Calculated properties

Within PET-OMat-S (machine-learned potential), stannite Cu$_{2}$ZnSiS$_{4}$ (I$\bar{4}$2m) ((110)-plane biaxial strain: -0.8%) is found to have a volume per atom of 18.2 Å3/atom. Measurements on unstrained Cu2ZnSiS4 (Pmn21) find a volume of 18.26 Å³/atom (296 K, diffraction). Within DFT-r2SCAN, Sr2HfH8 (C2/m) is found to have a calculated band gap of 0.00 eV. triclinic NO$_{2}$ (P$\bar{1}$) (at p = 1.5 GPa) was studied in AK13, where its calculated minimum direct band gap equals 2.958 eV. NaLiSn4Cl10 (I422) (at 6 GPa) was studied in DFT-PBEsol, where its volume per atom equals 20.7 Å3/atom. Within PET-OMat-S (machine-learned potential), tetragonal Sc$_{3}$Co$_{2}$Zn (P4/mmm) (remark: not the ground state) is found to have a C$_{44}$ of 53.42 GPa, a Voigt-Reuss-Hill Poisson ratio ν$_{VRH}$ of 0.292, a longitudinal wave speed c$_{L}$ in a polycrystal of 5.440 km/s, an aggregate shear-wave velocity V$_{S}$ of 2.946 km/s and a Debye temperature from elastic wave velocities of 385.1 K. Within DFT-PBEsol, tetragonal CoPtPdSi$_{3}$ (P4mm) (at p = 15 GPa) is found to have a volume per atom of 12.0 Å3/atom. trigonal Hf$_{9}$Ta$_{2}$NbO$_{3}$ (P$\bar{3}$m1) (-2.25% axial strain in the [0001] direction) was studied in PBEsol+DMFT, where its calculated band gap equals 0.00 eV. tetragonal Cs$_{2}$MgSnS$_{4}$ (I$\bar{4}$2m) was studied in DFT-HSE06, where its conduction-band effective mass equals 0.39 mₑ. tetragonal Nb$_{2}$TaVPb$_{4}$Sb$_{4}$ (I4mm) was studied in MGGAC, where its net magnetic moment μ equals 0.18 μ_B/atom. Within DFT-r2SCAN, trigonal Nb$_{3}$CrAl$_{2}$B$_{2}$ (P3m1) is found to have an E$_{f}$ of -0.33 eV per atom. rhombohedral PbHg$_{6}$Te$_{7}$ (R3m) was studied in PET-OMat-S (machine-learned potential), where its E$_{f}$ equals -0.17 eV per atom. Cs3NbO4 (Imm2) was studied in PET-MAD-S 1.6+D3(BJ) (machine-learned potential) (remark: without LO-TO splitting), where its ω$_{max}$(Γ) equals 801 1/cm. monoclinic RuIrCo$_{4}$ (C2/m) was studied in DFT-PBEsol, where its E$_{f}$ equals 0.49 eV per atom. chalcopyrite AgAlSe2 (I-42d) (+1% biaxial strain in the (001) plane) was studied in DFT-r2SCAN, where its volume per atom equals 24.7 Å3/atom. In experiments on unstrained AgAlSe2 (I-42d), the volume is 23.83 Å³/atom (diffraction). Within DFT-r2SCAN, CsGaO2 (Fd-3m) is found to have a theoretical density of 5.242 g/cm³, an average nearest-neighbor distance of 2.237 angstrom, an a of 8.409 angstrom and a ⟨d$_{NN}$⟩ (Ga site, 4-fold coordination) of 1.821 angstrom. Within DFT (LDA), rhombohedral Bi2Te3 (R-3m) (+1.6% uniaxial strain along [0001]) is found to have a volume per atom of 33.4 Å3/atom. When unstrained Bi2Te3 (R-3m) is measured, the volume is 33.95 Å³/atom (diffraction).